Simulation summary

hexagonal Ti<sub>2</sub>InN (space group P6<sub>3</sub>/mmc, no. 194) by MACE-MPA-0 (machine-learned potential) -> formation energy from the elements -1.1 eV per atom
cubic NiCu<sub>3</sub> (space group Pm-3m, no. 221) by PBE -> N(E) within ~0.2 eV of E<sub>F</sub> 0.572 states/eV per atom
tetragonal HfZr<sub>2</sub>TiN<sub>4</sub> (space group P4/mmm, no. 123) by PBE -> mean atomic volume 11 Å³/atom
Nowotny–Juza LiCdN by PET-OMAD-S (machine-learned potential) -> shear modulus (VRH average) 30.30 GPa, polycrystalline Young's modulus (Hill) 81.98 GPa, stiffness matrix element C11 193.6 GPa, stiffness matrix element C12 42.47 GPa, stiffness matrix element C44 14.63 GPa, Poisson's ratio from the Hill-averaged bulk and shear moduli 0.353
cubic lithium zinc phosphide (space group F-43m, no. 216), at a pressure of 12 GPa by GW (G0W0 from PBE) -> calculated direct band gap 3.147 eV
trigonal Hf2WCN2 (space group P3m1), same cell size and shape as Nb2WCN2 by PBEsol -> mean nearest-neighbour distance 2.176 angstrom, average Hf-site bond length (6 nearest neighbors) 2.246 angstrom
CSi3 (space group P3m1) by LDA -> N(E) within ~0.2 eV of E<sub>F</sub> 0.219 states/eV per atom, mean magnitude of the group velocity on the Fermi surface 5.699 10⁵ m/s
Cs2TeI6 (space group Fm-3m), +0.8% biaxial strain in the (001) plane by HSE06@PBE -> calculated direct band gap 2.171 eV
gallium monoarsenide by PBEsol -> mean phonon thermal conductivity κ<sub>ph</sub> at a temperature of 300 K 36.26 W/(m K), isotropic average of the lattice thermal conductivity tensor at 300 K in the absence of isotopic disorder 37.00 W/(m K) [lab value: thermal conductivity 0.46 W/(cm K) (high resistivity)]
hcp Re (space group P63/mmc), +2.4% biaxial strain in the (0001) plane, other dimensions held by AM05 -> calculated electronic band gap 0.0 eV [lab value: unstrained Re (P63/mmc): band gap 0 eV (a metal, no gap)]
trigonal Pt<sub>2</sub>Al<sub>3</sub> (space group P-3m1, no. 164), (0001) biaxial strain, ε = +3% by MEAM (force field) -> mean atomic volume 17 Å³/atom
tetragonal TaNbWC<sub>3</sub> (space group I4mm, no. 107) by r2SCAN -> formation energy from the elements -0.4 eV per atom